Calculated properties

| Compound | Space group | System | measured | Theory | Remark | Result |
|---|---|---|---|---|---|---|
| FrLi3S2 | P-3m1 | - | - | PBEsol | - | electron effective mass 0.38 m_e |
| CaCuTeF | P4/nmm | under biaxial strain of -0.75% in the (001) plane | - | r2SCANh | - | computed smallest direct gap 2.922 eV; energy relative to the unstrained cell 0.675 meV/atom; mean in-plane stress, positive in tension -0.775 GPa |
| β-gallium oxide | C2/m | under biaxial strain of -1.5% in the (001) plane | unstrained Ga2O3 (β, C2/m): highest zone-centre phonon 772 cm⁻¹ (298 K, Ag(10), highest Raman-active mode) | PBEsol | without LO-TO splitting | highest zone-center phonon 740 cm-1 |
| KAgZrF₆ | P312 | - | - | LDA | doubtful: it includes the strain energy of another functional's geometry | formation energy -3.08 eV/atom |
| Ni₂CuZn₅ | I4/mmm | - | - | MACE-MPA-0 (machine-learned potential) | without LO-TO splitting | highest zone-center phonon 232 cm-1 |
| Sr₂CaSnO | P4/mmm | - | - | LDA | - | highest zone-centre vibration of the computed cell 362.0 cm⁻¹ |
| PbZn₃S₂Se₂ | Pm | - | - | HSE06 | - | density 5.240 g/cm³; mean distance to the nearest neighbour 2.422 Å; lattice constant a 6.697 Å; lattice constant b 4.032 Å; lattice constant c 7.364 Å; β of the conventional cell 94.63 ° |
| TaWS₃Se | P3m1 | - | - | rVV10 | - | volume 20.0 Å³/atom |
| Zr4PdZn | P4/mmm | - | - | r2SCAN | without LO-TO splitting | highest zone-center phonon 222 cm-1 |
| WTaGe₂Si₂ | Cm | - | - | SCAN | doubtful: it includes the strain energy of another functional's geometry | formation energy -0.18 eV/atom |
| Ga₄PAs₃ | Amm2 | - | - | PBEsol | - | lowest optical phonon at the zone centre (negative if imaginary) 59.29 cm⁻¹; mean lattice thermal conductivity at 300 K 31.18 W/(m K); mean lattice thermal conductivity at 300 K with a single isotope of each element 31.71 W/(m K) |
| hexagonal tungsten disilicide | P6₂22 | ε_[112̄0] = +1.6%, uniaxial | WSi2 (hexagonal, P6222): band gap 0.4 eV (film, resistivity vs temperature) | LDA | - | computed band gap 0.00 eV |
| Ba₃Ti₂S₇ | I4/mmm | - | - | PET-OMat-S (machine-learned potential) | without LO-TO splitting | highest zone-center phonon 315 cm-1 |
| B8 aluminum arsenide | - | - | - | PBEsol+SOC | doubtful: it includes the strain energy of another functional's geometry | energy relative to the zinc blende structure 169.9 meV/atom |
| RaPbWO₆ | P312 | - | - | PBEsol | - | shear modulus (Hill average) 26.43 GPa; Young's modulus (Hill average) 70.94 GPa; elastic constant C11 159.5 GPa; elastic constant C12 98.08 GPa; elastic constant C13 42.33 GPa |
| BeCu₂BrCl₃ | Cm | under biaxial strain of -2.4% in the (010) plane | - | HSE06 | - | computed smallest direct gap 3.883 eV; energy relative to the unstrained cell 4.055 meV/atom; mean in-plane stress, positive in tension -1.217 GPa |
| Mg2CuAlSe4 | I-42m | -1.5% biaxial strain in the (100) plane | - | PBEsol | - | volume 23.4 Å³/atom |
| NiAs-type barium oxide | - | initial space group P63/mmc | BaO (NaCl type, Fm-3m): smallest direct gap 3.98 eV (single crystal, 2 K, direct gap at X point) | HSE06 | - | computed smallest direct gap 3.786 eV |
| aluminum nitride (AlN) | P4₂/mnm | - | AlN (P63mc): volume 10.43 Å³/atom (diffraction) | LDA | - | volume 10.7 Å³/atom |
| Mg2AgInSe4 | I-42m | -0.75% biaxial strain in the (100) plane | - | r2SCAN | without LO-TO splitting | highest zone-center phonon 281 cm-1 |
| Gd2AsN | P4/mmm | - | - | r2SCAN | - | lowest optical phonon at the zone centre (negative if imaginary) -176.2 cm⁻¹ |
| Ta2MoCO2 | Pm | - | - | r2SCAN+D3(BJ) | - | formation energy -1.20 eV/atom |
| CsAgPtF6 | P312 | - | - | PBEsol | - | shear modulus (Hill average) 6.53 GPa; Young's modulus (Hill average) 17.85 GPa; elastic constant C11 39.65 GPa; elastic constant C12 29.44 GPa; elastic constant C13 15.12 GPa |
| Si5CGe4 | I-4m2 | +3.6% shear strain between [110] and [001] | - | PBEsol | - | lowest optical phonon at the zone centre (negative if imaginary) 72.24 cm⁻¹ |